DFT results

In the lab, LaLuO3 (perovskite, Pnma) shows an optical gap of 5.6 eV. HSE06+D3(BJ)-ATM predicts that LaLuO₃ in R-3c has a theoretical smallest direct gap of 5.753 eV.

When unstrained TiO2 (anatase, I41/amd) is measured, the smallest direct gap is 3.98 eV (experiment quoted from earlier work). GGA-PBE predicts that TiO₂ in P4₂/nmc (on the lattice of HfO2) has a theoretical smallest direct gap of 2.130 eV.

GLLB-SC predicts that Pb2SiN2Cl2 in C2/m has a theoretical smallest direct gap of 3.925 eV.

HSE predicts that SiGe₇ in P-43m has a theoretical smallest direct gap of 0.853 eV.

When In0.25Ga0.75As (alloy, F-43m) is measured, the band gap is 1.18 eV (film, strained on GaAs, optical measurement). PBE0 predicts that luzonite-type InGa₃As₄ has a theoretical smallest direct gap of 1.210 eV.

Measurements on BiFeO3 (R3c) find an ordered moment of 3.7 μB (perovskite, for Fe, neutron diffraction). HSE gives rhombohedral BiFeO₃ a theoretical smallest direct gap of 3.202 eV and a largest spin moment on one atom of 4.131 μB.

Experiment gives HfO2 (monoclinic, P21/c) a smallest direct gap of 5.61 eV (powder, 300 K, diffuse reflectance). HSE03 predicts that HfO₂ in P4₂/nmc has a theoretical smallest direct gap of 6.136 eV.

TPSS predicts that Pb₆S₅Se in C2/m (at 1 GPa) has a theoretical smallest direct gap of 0.369 eV.